Computed values

Within DFT-r2SCAN, ordered Mg₀.₃₇₅Cd₀.₃₇₅Zn₀.₂₅S (C2/m) is found to have a harmonic mean of the directional hole effective masses of 0.557 m_0. Within revTPSS, ordered MgS₀.₆Se₀.₄ (I4̄m2) (remark: doubtful) is found to have a harmonic mean of the directional hole effective masses of 1.181 m_0. AuSbV₂O₇ (C2) (-1.5% equibiaxial strain in (001)) was studied in DFT-PBEsol (remark: doubtful), where its harmonic mean of the directional hole effective masses equals 1.680 m_0. ordered MgS₀.₈₇₅Se₀.₁₂₅ (P3m1) (uniaxial strain ε = -1% along [0001]) was studied in DFT-r2SCAN, where its harmonic mean of the directional hole effective masses equals 0.782 m_0. Within PBE+D3(BJ), ordered In₀.₂₅Ga₀.₅Al₀.₂₅Se (P3m1) (+2% equibiaxial strain in (0001)) is found to have a harmonic mean of the directional hole effective masses of 0.183 m_0, an elastic strain energy of 5.974 meV atom⁻¹ and a mean in-plane stress σ_∥ (positive = tensile) of 1.862 GPa. Experimentally, WSe2 (1H monolayer, P63/mmc) has a hole mass of 0.4 m_e (monolayer, doped, scanning SET compressibility). 2H-WSe₂ (P6₃/mmc) ((0001) in-plane biaxial strain of -3%, no out-of-plane cell relaxation) was studied in GFN1-xTB (tight binding) (remark: doubtful), where its harmonic mean of the directional hole effective masses equals 0.650 m_0. ordered Hf₀.₅Zr₀.₅O₂ (P2₁/m) was studied in DFT (LDA) (remark: doubtful), where its harmonic mean of the directional hole effective masses equals 1.404 m_0. ordered Mo₀.₂₅W₀.₇₅Te₂ (Imm2) (uniaxial strain ε = -0.75% along [001]) was studied in rev-vdW-DF2 (remark: doubtful), where its harmonic mean of the directional hole effective masses equals 0.530 m_0. Within DFT-PBE, rhombohedral Ba₂BiTaO₆ ((0001) in-plane biaxial strain of +2%, no out-of-plane cell relaxation) (remark: doubtful) is found to have a harmonic mean of the directional hole effective masses of 0.450 m_0. Experimentally, unstrained SiC (phase not stated) has a hole mass of 1 m_e. 2H-SiC ((0001) in-plane biaxial strain of +1.5%, no out-of-plane cell relaxation) was studied in DFT (LDA), where its harmonic mean of the directional hole effective masses equals 0.620 m_0, its elastic strain energy equals 8.783 meV atom⁻¹ and its mean in-plane stress σ_∥ (positive = tensile) equals 8.879 GPa. 2H-AlP was studied in DFT-r2SCAN, where its harmonic mean of the directional hole effective masses equals 0.462 m_0. Within vdW-DF-cx, ZrWO5 (Pmn21) (+2.4% biaxial strain in the (010) plane) is found to have a harmonic mean of the directional hole effective masses of 2.592 m_0. β-quartz SiO₂ ((112̄0) in-plane biaxial strain of +1.6%, no out-of-plane cell relaxation) was studied in DFT-PBE (remark: doubtful), where its harmonic mean of the directional hole effective masses equals 2.916 m_0. In the lab, CdTe (F-43m) shows a hole mass of 0.63 m_e. hexagonal CdTe was studied in PW91, where its harmonic mean of the directional hole effective masses equals 0.165 m_0. Within PBE+D3(BJ), AuBr (P4₂/ncm) (-2.4% equibiaxial strain in (001)) (remark: doubtful) is found to have a harmonic mean of the directional hole effective masses of 0.553 m_0. Rb₂ScAgBr₆ (Fm3̄m) (+3% equibiaxial strain in (111)) was studied in DFT-PBE, where its harmonic mean of the directional hole effective masses equals 0.709 m_0, its elastic strain energy equals 5.553 meV atom⁻¹ and its mean in-plane stress σ_∥ (positive = tensile) equals 0.841 GPa. willemite-II Si₃N₄ ((111) in-plane biaxial strain of +2.4%, no out-of-plane cell relaxation) was studied in DFT-PBEsol (remark: doubtful), where its harmonic mean of the directional hole effective masses equals 1.242 m_0 and its elastic strain energy equals 21.48 meV atom⁻¹. Within r2SCAN+rVV10, Ge₂In₂O₅ (P3̄m1) is found to have a harmonic mean of the directional hole effective masses of 1.190 m_0. HfSnCl₈ (P2) was studied in PBE+D3(BJ) (remark: doubtful), where its harmonic mean of the directional hole effective masses equals 2.481 m_0. Within DFT-r2SCAN, B₃P₂N (Cmc2₁) is found to have a harmonic mean of the directional hole effective masses of 0.344 m_0. Within GLLB-SC, ordered CuGa₀.₅Al₀.₅Se₂ (I4̄) (uniaxial strain ε = +3% along [100]) is found to have a harmonic mean of the directional hole effective masses of 0.304 m_0. Within DFT-PBEsol, ordered Ga₀.₅Al₀.₅P (P3m1) is found to have a harmonic mean of the directional hole effective masses of 0.319 m_0. Within AM05, Mg₂GeZnO₄ (P4mm) is found to have a harmonic mean of the directional hole effective masses of 1.474 m_0. InGa₃Al₂N₆ (Pm) (uniaxial strain ε = +1% along [010]) was studied in DFT-r2SCAN (remark: doubtful), where its harmonic mean of the directional hole effective masses equals 0.578 m_0. rutile HfO₂ (P4₂/mnm) (uniaxial strain ε = +2% along [110]) was studied in GLLB-SC, where its harmonic mean of the directional hole effective masses equals 2.259 m_0. Within DFT-PBEsol, LaAs3O9 (C2221) (on the lattice of LaP3O9) (remark: doubtful) is found to have a harmonic mean of the directional hole effective masses of 2.925 m_0. Within DFT (LDA), an isolated sheet of AgBiCl₄ (uniaxially strained by +2% along a shortest lattice vector) (remark: doubtful) is found to have a harmonic mean of the directional hole effective masses of 1.276 m_0. HfPtS2Se2 (Pm) (+6.75% shear strain between [010] and [100]) was studied in PBE+D3(BJ), where its harmonic mean of the directional hole effective masses equals 0.548 m_0, its elastic strain energy equals 4.384 meV atom⁻¹ and its σ_shear equals 0.969 GPa. Within DFT-PBEsol, ordered K₀.₅Li₀.₅BiO₃ (R32) (remark: doubtful: the gap is so narrow that the bands may be inverted) is found to have a harmonic mean of the directional hole effective masses of 2.907 m_0. KBiTi₂O₆ (Pmm2) (fixed KBiHf₂O₆ cell) was studied in DFT-r2SCAN (remark: doubtful), where its harmonic mean of the directional hole effective masses equals 2.051 m_0. Within DFT-PBE, LuGaO₃ (P6₃/mmc) ([0001], [112̄0] shear strain component = +2.25%) is found to have a harmonic mean of the directional hole effective masses of 1.183 m_0, an elastic strain energy of 2.022 meV atom⁻¹ and a σ_shear of 2.325 GPa. Within DFT-r2SCAN, Pb₆SnSe₇ (I4/mmm) is found to have a harmonic mean of the directional hole effective masses of 0.163 m_0.